DFT results

compound, symmetry, method, V/N [Å3/atom], observed
tetragonal Ba5Nb3O15Sr2, No. 79, r2SCAN meta-GGA, 15.6, -
Rb2NbO2F3, Pnma, r2SCAN meta-GGA, 17.4, -
hexagonal Ge2Ni3Ti, No. 194, r2SCAN meta-GGA, 12.6, -
tetragonal Cu3FeNi4, No. 139, r2SCAN meta-GGA, 11.0, -
FeNiAl2, P4/mmm, r2SCAN meta-GGA, 11.9, -
monoclinic BiCeS4Tl2, No. 10, r2SCAN+rVV10, 27.4, -
triclinic Ca2O8Sb2, No. 2, r2SCAN meta-GGA, 14.2, -
tetragonal Bi4F13Fr, No. 82, r2SCAN meta-GGA, 16.1, -
Mg3ReN4, Pmn21, r2SCAN meta-GGA, 12.9, -
MoO3, P6/mmm, r2SCAN meta-GGA, 14.9, MoO3 (Pnma): volume 12.69 Å³/atom (diffraction)
orthorhombic AgI3Rb, No. 36, r2SCAN+rVV10, 44.6, -
AlC2Hf3 MAX phase, -, r2SCAN meta-GGA, 15.2, -
hexagonal Bi2NbZr6, No. 189, r2SCAN meta-GGA, 23.2, -
orthorhombic CaHf4N6, No. 63, r2SCAN meta-GGA, 12.7, -
tetragonal Cl7Fr3Mn2, No. 139, r2SCAN+U+rVV10, 30.1, -
monoclinic CuF9K3Na2, No. 11, r2SCAN meta-GGA, 14.3, -
monoclinic MnRu2, No. 8, r2SCAN meta-GGA, 13.5, -
orthorhombic Ca3MgPd2, No. 71, r2SCAN meta-GGA, 25.1, -
monoclinic AlB2BiO6, No. 5, r2SCAN meta-GGA, 13.5, -
CaLaFe2Ge4, P1, r2SCAN meta-GGA, 19.8, -
monoclinic Cu5F8, No. 12, r2SCAN meta-GGA, 12.9, -
hexagonal Er5P12Ru19, No. 189, r2SCAN meta-GGA, 14.6, -
orthorhombic Cu2Pd5Pt, No. 55, r2SCAN meta-GGA, 14.2, -
Sc3Zr3MnBi2, P-62m, r2SCAN meta-GGA, 23.4, -
hexagonal Mn3ScSi2, No. 191, r2SCAN meta-GGA, 14.7, -
rhombohedral F3Sc, No. 167, r2SCAN meta-GGA, 15.9, "F3Sc (Pm-3m): volume 16.15 Å³/atom (300 K, diffraction)"
monoclinic S4SnTe, No. 10, r2SCAN+rVV10, 23.9, -
NiFe3Cr2(PO4)6, P1, r2SCAN+U, 11.7, -
Ca2NiRh4B4, Fmmm, r2SCAN meta-GGA, 13.0, -
Na3Ce2(CO3)4F, P63/mmc, r2SCAN+U, 11.5, volume 11.51 Å³/atom (diffraction)
orthorhombic LiVO(PO4)·2H2O, No. 64, r2SCAN+U, 9.2, "volume 9.20 Å³/atom (223 K, diffraction)"
rhombohedral Cl2HSm, No. 160, r2SCAN+rVV10, 20.6, -